First-principles data

TaNbAsP (Imm2, #44) | PBEsol (remark: doubtful: the k-mesh, or the interpolation on it, may be too coarse) | DOS within ~0.2 eV of E$_{F}$: 0.145 states/eV per atom
Pt$_{2}$GeSi (Pmc2$_{1}$, #26), -0.75% (001) biaxial strain | PBEsol | calculated bandgap energy: 0.00 eV
Nb8C3N5 (Amm2), +2.25% uniaxial strain along [010], other dimensions held | PBEsol | DOS within ~0.4 eV of E$_{F}$: 0.435 states/eV per atom | E$_{strained}$ − E$_{unstrained}$: 13.03 meV/atom | tension-positive uniaxial stress: 17.05 GPa
Mg$_{2}$SbCl (R3m, #160) | r2SCAN (remark: doubtful: it includes the strain energy of another functional's geometry) | formation energy from the elements: -0.80 eV per atom
CoNi$_{3}$GeSi$_{3}$ (Pm, #6), +3% (010) biaxial strain | WC | DOS within ~0.2 eV of E$_{F}$: 0.318 states/eV per atom
In$_{2}$SbP (P-4m2, #115), keeping the In$_{2}$AsP lattice | PBE | mean nearest-neighbour distance: 2.587 Å | average Sb-site bond length (4 nearest neighbors): 2.727 Å
Cu$_{3}$TeS$_{3}$Cl (R3m, #160), -2.4% (10-10) biaxial strain | PBE (remark: without LO-TO splitting) | ω$_{max}$(Γ): 339 cm^-1 [experimental value: unstrained Cu3TeS3Cl (R3m): highest zone-centre phonon 359 cm⁻¹ (powder, Raman)]
Pb2CoWO6 (C2/m) | PBE+U | net magnetic moment μ: 0.00 Bohr magnetons per atom
MoTe2, sheet | PBE | average in-plane Young's modulus Y$_{2D}$: 76.49 N/m
TiSe2, sheet, +1.5% biaxial strain in its plane | vdW-DF-cx (remark: without LO-TO splitting) | ω$_{max}$(Γ): 280 cm^-1
SnSb$_{2}$Te$_{4}$, 2D sheet, +0.8% equibiaxial in-plane strain | PBE | lowest ω$_{opt}$(Γ) (< 0 if imaginary): 29.91 cm^-1
BeLa$_{2}$Sb$_{2}$S (P-6m2, #187) | PBE (remark: doubtful: the gap is so narrow that the bands may be inverted) | CBM effective mass: 0.54 m0
SnSi (F-43m), -1.5% biaxial strain in the (111) plane | PET-MAD-S 1.6+D3(BJ) (machine-learned potential) | E$_{strained}$ − E$_{unstrained}$: 4.498 meV/atom | average in-plane normal stress (+ tensile, − compressive): -1.847 GPa
Zr$_{2}$O$_{3}$S (Pmm2, #25), -1% (001) biaxial strain | PBE | distance from S to its farthest first-shell neighbor: 2.773 Å | lattice strain perpendicular to the (001) planes: 1.364 %
HfSiO$_{4}$ (Pmc2$_{1}$, #26) | PBEsol (remark: doubtful: it includes the strain energy of another functional's geometry) | formation energy from the elements: -2.95 eV per atom [experimental value: HfSiO4 (I41/amd): formation enthalpy -2050 kJ/mol (powder, 298 K, drop solution calorimetry)]
chalcopyrite AgGaS$_{2}$ (I-42d, #122), -1% (001) biaxial strain | PBE | average volume per atom: 22.0 Å^3/atom [experimental value: unstrained AgGaS2 (I-42d): volume 21.30 Å³/atom (diffraction)]